DFT results

rhombohedral tungsten disulfide, 2D slab, 5L by r²SCAN+D3(BJ)-ATM (remark: doubtful) -> IP 5.38 eV [measured: WS2 (R3m): ionisation energy = 5.74 eV (film, 1 layer)]
WTeSe, 2D slab by DFT-PBE (remark: doubtful) -> IP 4.68 eV
MgO (Fm-3m), (001) surface, 4.2 Å film by DFT-r2SCAN -> IP 5.48 eV [measured: MgO (Fm-3m): ionisation energy = 6.7 eV (MIES)]
magnesium zinc oxide (MgZnO₂) (P3m1), (11-20)-oriented surface, 9.8 Å slab by HSE03 -> IP 6.73 eV
Al2PAs (R3m), (11-20) surface, 3.9 Å film by DFT-PBEsol -> IP 5.83 eV
tetragonal rutile tin dioxide, (001)-oriented surface, 4.8 Å slab by vdW-DF-cx -> IP 6.10 eV [measured: SnO2 (P42/mnm): ionisation energy = 8.6 eV]
wurtzite aluminum arsenide (P6₃mc), (11-20)-oriented surface, 10.0 Å slab by PBE+D3(BJ)-ATM -> IP 5.44 eV [measured: AlAs (F-43m): ionisation energy = 6 eV]
Sb2SeTe2 (R-3m), sheet, 2 layers by PBE+D4 -> IP 5.50 eV